Simulation summary

Cs2PbSnI6 [Pmc21, no. 26]; MS2 (remark: doubtful: it includes the strain energy of another functional's geometry); enthalpy of formation -1.1 eV atom⁻¹
K2NiF4-type Rb2CdCl4, (100) surface plane, 5.2 Å thick layer; GGA-PBEsol; electron affinity (EA) 2.8 eV
Ge2SiC [P-4m2], neutral Ge-on-Si antisite, 32-atom cell; GGA-PBEsol; electronic density of states near the Fermi level (within about 0.4 eV) 0.097 states/eV per atom
Zn3In2O6 [R3m, no. 160], neutral oxygen vacancy defect (site 6 of 6), 33 atoms per supercell; GGA-PBEsol; average nearest-neighbor outward relaxation at the defect site -0.071 Å; maximum host-atom displacement 0.286 Å
GaAlP2 [I-42d], (110) surface, 7.7 Å film; GGA-PBEsol; ionization energy 5.6 eV
KCu3S2 [C2/m, no. 12], (100) surface plane, 19.8 Å thick layer; GGA-PBEsol; E_surf 0.5 J/m^2
BiTaO4 [I41/amd, no. 141], (110) surface plane, 7.9 Å thick layer; GGA-PBEsol; E_surf 0.6 J/m^2
B1 YS; DFT-LDA; mean atomic volume 20 A^3/atom [experimental value: volume 20.65 Å³/atom (diffraction)]
In7P2As5 [R3m, no. 160]; PET-OMat-S (machine-learned potential); C44 23.71 GPa; ν (Hill average) 0.272; calculated Vickers hardness (empirical relation) 4.119 GPa
SnSb [I-4m2, no. 119], (100) surface plane, 14.9 Å thick layer; GGA-PBE; electronic density of states near the Fermi level (within about 0.2 eV) 0.526 states/eV per atom
TiV4Si3 [I4/mcm, no. 140], (101) surface plane, 10.6 Å thick layer; DFT-LDA; electronic density of states near the Fermi level (within about 0.2 eV) 0.882 states/eV per atom
face-centered cubic Co, ruthenium on a lattice site, 12.5% Ru doping; LAK; electronic density of states near the Fermi level (within about 0.4 eV) 0.565 states/eV per atom; DOS spin polarization near EF -51.13 %; net magnetic moment of the simulation cell (spin only) 14.76 μ_B; highest spin moment of any atom 1.986 μ_B